Calculated properties

compound & symmetry & system & measured & theory & remark & formation energy from the elements [eV per atom] \\
\hline
Mg$_2$RbAgF$_6$ & P4/mmm, no. 123 & superlattice period 2 + 2 & - & DFT (PBEsol) & doubtful: it includes the strain energy of another functional's geometry & -3.0 \\
B31 rhodium germanide & - & - & formation enthalpy -113.8 kJ/mol (direct synthesis calorimetry) & SCAN & doubtful: it includes the strain energy of another functional's geometry & -0.7 \\
Sb$_2$SeTe$_2$ & - & freestanding sheet & - & PET-OMat-S+D3(BJ) (machine-learned potential) & - & -0.1 \\
HfTiCO & R3m, no. 160 & - & - & r2SCAN meta-GGA & - & -2.0 \\
MgCdO$_2$ & P$\bar{4}$m2, no. 115 & - & - & DFT (PBE) & doubtful: it includes the strain energy of another functional's geometry & -1.8 \\
InGaS$_2$ & - & freestanding sheet & - & PET-OMat-S+D3(BJ) (machine-learned potential) & - & -0.6 \\
TaW$_2$ & Fmmm, no. 69 & - & - & DFT (PBEsol) & - & -0.1 \\
NaBiTeSe & P3m1, no. 156 & superlattice period 1 + 1 & - & PET-MAD-S 1.6+D3(BJ) (machine-learned potential) & - & -0.5 \\
PdNiGeSi & Pm, no. 6 & - & - & DFT (PBEsol) & - & -0.5 \\
SnSe2 & - & sheet & - & PET-MAD-S 1.6+D3(BJ) (machine-learned potential) & - & -0.4 \\
niobium arsenide & I4$_1$md, no. 109 & - & - & MACE-MPA-0 (machine-learned potential) & - & -0.7 \\
cadmium(II) sulfate & Cmcm, no. 63 & - & CdSO4 (Pmn21): formation enthalpy -933.4 kJ/mol, or -1.612 eV/atom (single crystal, 298 K) & rSCAN & doubtful: it includes the strain energy of another functional's geometry & -1.5 \\
WMoS4 & P-6m2 & - & - & MS2 & doubtful: it includes the strain energy of another functional's geometry & -0.9 \\
K2PtC2 & P-3m1 & - & - & DFT (PBE) & doubtful: it includes the strain energy of another functional's geometry & -0.1 \\
NbWSSe$_3$ & Pmm2, no. 25 & - & - & r2SCAN+rVV10 & - & -0.9 \\
chalcopyrite AgAlSe2 & I-42d & - & - & DFT (PBE) & - & -0.6 \\
Pd$_4$SnPbGe$_2$ & Pm, no. 6 & superlattice period 1 + 1 & - & PET-OMat-S (machine-learned potential) & - & -0.4 \\
TiMoSe$_4$ & P$\bar{6}$m2, no. 187 & - & - & rev-vdW-DF2 & - & -0.8 \\
Cs$_2$CdPbBr$_6$ & P4/mmm, no. 123 & superlattice period 1 + 1 & - & PET-OMAD-S (machine-learned potential) & - & -1.4 \\
In2Al2SbAsP2 & Pmm2 & 3 + 3 superlattice & - & TPSS & doubtful: it includes the strain energy of another functional's geometry & -0.3 \\
Ag$_3$Au$_3$InSn & P$\bar{6}$m2, no. 187 & superlattice period 1 + 1 & - & PET-OMAD-S (machine-learned potential) & - & -0.1 \\
Ti$_2$MoWC$_2$ & P3m1, no. 156 & superlattice period 2 + 2 & - & BLYP & doubtful: it includes the strain energy of another functional's geometry & -0.5 \\
AuCuSn & I4/mmm, no. 139 & - & - & DFT-LDA & doubtful: it includes the strain energy of another functional's geometry & -0.1 \\
PdPtGe$_2$ & Pmc2$_1$, no. 26 & - & - & DFT (PBE) & doubtful: it includes the strain energy of another functional's geometry & -0.4 \\